DFT results

rhombohedral GdNaSe2 (R-3m), -1.6% isotropic strain within the (0001) plane / HSE06 / volume 25.8 Å³ per atom
cubic AuGeLi2 (F-43m) / optB86b-vdW / volume 14.9 Å³ per atom [observed: volume 14.68 Å³/atom (diffraction)]
zinc-blende cadmium monosulfide (F-43m) / PET-OMat-S (machine-learned potential) / volume 26.1 Å³ per atom [observed: volume 24.81 Å³/atom (diffraction)]
Ta2WN3 (Cm) / HSE06 / volume 10.4 Å³ per atom
Sr2CaO3 (P-3m1) / SOGGA / volume 15.7 Å³ per atom
AuBe (P213) / HSE06 / volume 12.8 Å³ per atom [observed: volume 12.71 Å³/atom (diffraction)]
triclinic Cd2Mg4S3Te3 (P1) / r²SCAN / volume 28.5 Å³ per atom
Al2InGa2As5 (Cm), +1.2% biaxial strain in the (010) plane / PET-OMAD-S+D3(BJ) (machine-learned potential) / volume 23.5 Å³ per atom